formula & space group & system & functional & volume per atom [Å3/atom] & measured \\
\hline
CdSnAs$_{2}$ & P-4m2 & - & DFT-LDA & 27.0 & - \\
Ca$_{3}$AsSb & Pmm2 & (001) biaxial strain, ε = -1% & DFT (PBE) & 36.2 & - \\
W$_{2}$Ge$_{3}$C$_{5}$ & I-4m2 & - & DFT-LDA & 12.2 & - \\
vacancy-ordered double perovskite Cs$_{2}$WCl$_{6}$ & Fm-3m & - & PET-OMAD-S (machine-learned potential) & 28.8 & volume = 29.87 Å³/atom (293 K, diffraction) \\
Se & Pmc21 & at 1.5 GPa & PBE+D3(BJ) & 21.6 & Se (P21/c) at ambient pressure: volume = 29.25 Å³/atom (150 K, diffraction) \\
AlN & P-6m2 & - & r2SCAN+rVV10 & 11.8 & AlN (P63mc): volume = 10.43 Å³/atom (diffraction) \\
TiNbCl$_{6}$ & Fm-3m & external pressure of 4 GPa & AM05 & 25.8 & - \\
W$_{3}$GeSi$_{5}$ & Fmm2 & external pressure of 4 GPa & DFT (PBE) & 13.7 & - \\